Calculations on Cd1 Cl2 (No. 166) (+1.5% uniaxial strain along [1-100]) with PBE+D3(BJ) yield a cell volume per atom of 25.1 Å3/atom. Experimentally, unstrained Cd1 Cl2 (R-3m) has a volume of 24.94 Å³/atom (diffraction).
With PBE, we obtain for Co1 Li1 O2 (No. 123) a cell volume per atom of 8.2 Å3/atom. In experiments on Co1 Li1 O2 (R-3m), the volume is 8.06 Å³/atom (diffraction).
Calculations on As1 Rb1 Se1 Zn2 (No. 119) with PBE yield a cell volume per atom of 29.6 Å3/atom.
With MACE-MPA-0+D3(BJ) (machine-learned potential), we obtain for Na2 Nb1 O6 Ta1 (No. 123) a cell volume per atom of 12.6 Å3/atom.
With PET-OMAD-S (machine-learned potential), we obtain for C3 Ge1 Si3 Sn1 (No. 160) (+1% uniaxial strain along [1-100]) a cell volume per atom of 14.0 Å3/atom.
With bond-order (force field), we obtain for Cd2 Se1 Te1 (No. 115) a cell volume per atom of 30.6 Å3/atom.
Calculations on Al2 P1 Sb1 (No. 160) with PBE yield a cell volume per atom of 25.2 Å3/atom.
Calculations on As1 K1 Sn1 (No. 186) with PET-OMat-S (machine-learned potential) yield a cell volume per atom of 32.8 Å3/atom. In the lab, As1 K1 Sn1 (P63mc) shows a volume of 31.21 Å³/atom (diffraction).
Calculations on Co2 Ir1 (No. 156) (-2% biaxial strain in the (0001) plane) with PBE yield a cell volume per atom of 12.1 Å3/atom.
With PET-OMat-S (machine-learned potential), we obtain for As1 Ga2 Sb1 (No. 156) a cell volume per atom of 26.9 Å3/atom.
Calculations on NbRh (P4/mmm) with revPBE yield a cell volume per atom of 16.2 Å3/atom. In experiments on it, the volume is 15.38 Å³/atom (diffraction).
With SevenNet-l3i5 (machine-learned potential), we obtain for Co2 Mn3 Ni1 (No. 123) a cell volume per atom of 12.1 Å3/atom.
With PBE, we obtain for CsCl-type LiAu a cell volume per atom of 15.2 Å3/atom.
With PBE+U, we obtain for Cd2 Cr2 Mn1 O8 (No. 8) a cell volume per atom of 13.4 Å3/atom.
With SevenNet-l3i5 (machine-learned potential), we obtain for Cr2 Ga6 Ti1 (No. 21) a cell volume per atom of 15.0 Å3/atom.
Calculations on Ni3 Pd1 (No. 225) (at 5 GPa) with MEAM (force field) yield a cell volume per atom of 11.8 Å3/atom.